DFT-PBE predicts that Ga4SbAs3 (P-43m) (remark: doubtful) has a density of 5.096 g/cm³. DFT-r2SCAN predicts that orthorhombic MgZnSeTe (Pmm2) has a hole mass (harmonic mean over directions) of 0.384 m_e. MACE-MPA-0 (machine-learned potential) predicts that AgGaO2 (I-42d) has a bulk modulus of 91 GPa. As measured, AgGaO2 (3-layer polytype, R-3m) has a bulk modulus of 169 GPa (powder, synchrotron XRD to 9.7 GPa). DFT-PBEsol predicts that Hf4CN2 (Cmme) (at 5 GPa) has a density of states within about 0.4 eV of the Fermi level of 0.462 states/eV per atom. HSE06@PBE gives perovskite BaZrS3 (Pnma) (+3% biaxial strain in the (100) plane) a calculated smallest direct gap of 1.714 eV. In the lab, unstrained BaZrS3 (Pnma) shows a band gap of 1.78 eV (powder, diffuse reflectance). GW (G₀W₀@PBE) predicts that h-BN (P63/mmc) (at 2 GPa) has a calculated smallest direct gap of 4.862 eV. When BN (hexagonal (layered), P63/mmc) is measured, the smallest direct gap is 6.42 eV (film, 300 K, photocurrent excitation spectroscopy). PET-OMAD-S (machine-learned potential) predicts that Sc2InN3 (Immm) (+6.75% shear strain between [100] and [010]) has an energy relative to the unstrained cell of 22.29 meV/atom and a shear stress of 9.192 GPa. PBE0 predicts that SnPbSi6 (R3m) has a calculated band gap of 0.60 eV. MACE-MPA-0 (machine-learned potential) predicts that monoclinic Pt2PdNiSi4 (Pm) has a volume of 14.4 Å³ per atom. MACE-MPA-0 (machine-learned potential) gives orthorhombic CuInSSe (Pmm2) (uniaxial [100] strain of -1.5%) (remark: without LO-TO splitting) a highest zone-center phonon frequency of 267 cm⁻¹. DFT-PBE predicts that rhombohedral PbGeSe3 (R3m) (remark: doubtful: it includes the strain energy of another functional's geometry) has a formation energy of -0.21 eV per atom. PBE+D3(BJ) gives tetragonal CdSn3O4 (P4mm) a calculated band gap of 0.36 eV. r2SCAN+D3(BJ) predicts that trigonal Sn2SSe3 (P-3m1) (P-3m1-type order, 25% pairs of dissimilar atoms) has a calculated band gap of 0.78 eV. rev-vdW-DF2 predicts that orthorhombic TaW2ZrS8 (Pmm2) (remark: doubtful: it includes the strain energy of another functional's geometry) has a formation energy of -1.15 eV per atom. DFT-PBEsol gives layered Li2MnO3 (C2/m) (at 12 GPa) a calculated smallest direct gap of 2.021 eV. In experiments on Li2MnO3 (C2/m) at ambient pressure, the optical gap is 2.03 eV (roughly, at an unstated temperature, from the optical absorption edge). DFT (LDA) gives InGaN2 (P3m1) a volume of 13.2 Å³ per atom. DFT-PBEsol gives trigonal Mg2Cd3Zn3O8 (P3m1) (uniaxial [0001] strain of -2.4%) (remark: doubtful: the gap is so narrow that the bands may be inverted) a hole mass (harmonic mean over directions) of 0.610 m_e. DFT-PBE gives hexagonal CdHgTe2 (P-6m2) a mean Fermi velocity of 2.769 10⁵ m/s. DFT-PBEsol gives tetragonal NbW2 (I4/mmm) a lattice constant a of 3.184 Å, a lattice constant c of 9.589 Å, a density of 15.73 g/cm³ and a mean distance to the nearest neighbour of 2.744 Å. DFT-PBEsol predicts that Zn2GaAl3O8 (R-3m) has an elastic constant C33 of 385.7 GPa, an elastic constant C44 of 83.86 GPa, a Poisson's ratio (Hill average) of 0.288, a longitudinal speed of sound in a polycrystal of 8.109 km/s, a transverse speed of sound in a polycrystal of 4.424 km/s and an elastic Debye temperature of 688.5 K. MACE-MPA-0+D3(BJ) (machine-learned potential) predicts that Al4TeSe2S (P3m1) has a bulk modulus of 25 GPa. DFT-PBEsol gives triclinic MgSnS3 (P1) (remark: doubtful: it relaxed to a cell whose proportions differ from the given one's by over 8%) a calculated smallest direct gap of 0.906 eV. DFT (LDA) gives orthorhombic AlGaB2N4 (Amm2) (uniaxial [001] strain of +2%) a calculated smallest direct gap of 3.263 eV. PET-OMat-S (machine-learned potential) predicts that tetragonal CeCu2SiGe (I4mm) has a volume of 17.0 Å³ per atom.